ScZr3Ni2 (Fmm2) by r2SCAN => planar-surface α_s 36 %, plasmonic quality factor −ε_1/ε_2 at 633 nm 0.33, 633 nm reflectivity 63 %, light transmittance τ_v of a layer of thickness 10 nm under daylight illumination 22 %, polarised reflectance contrast ΔR at 633 nm 5 points, imaginary part of the interband dielectric function averaged over 800–2500 nm 56.0
TeO2 (P21/c, monoclinic) by HSE06 => calculated energy gap 3.86 eV [experiment: TeO2 (P43212): band gap 3.69 eV (powder, 295 K, diffuse reflectance)]
K2Ti2O5 (C2/m, monoclinic) by r2SCAN => magnetic moment per atom 0.00 μ_B/atom
Th2N2ClF (P4/nmm, tetragonal), temperature: 300 by r2SCAN => r2SCAN Boltzmann-transport lattice thermal conductivity κ_l along the best-conducting direction at 300 K 8.22 W/m-K, minimum over directions of the r2SCAN lattice thermal conductivity (LTC) at 300 K 1.09 W/m-K, ratio of the largest to the smallest principal lattice thermal conductivity at 300 K calculated with r2SCAN 7.5, isotropic average of the lattice thermal conductivity tensor at 300 K without isotopic disorder (phonon Boltzmann equation, r2SCAN meta-GGA) 5.88 W/m-K, mean fractional phonon linewidth ⟨Γ/ω⟩ at T = 300 K from r²SCAN 2.2 %, fraction of the phonon thermal conductivity carried by interband tunneling at 300 K (r2SCAN BTE) 4 %
HfSeS (F-43m, cubic) by r2SCAN => atomic volume 24.6 Å^3/atom
Li2VO2N (Imm2) by HSE06 => calculated energy gap 3.68 eV
SnSe (Pnma) by HSE06+D3 => atomic volume 25.1 Å^3/atom [experiment: SnSe (Fm-3m): volume 27.27 Å³/atom (diffraction)]
TaC (R-3m, rhombohedral) by PBEsol => resistivity ρ at 300 K 42.4 micro-ohm cm [experiment: TaC (NaCl type, Fm-3m): resistivity 30 μΩ cm]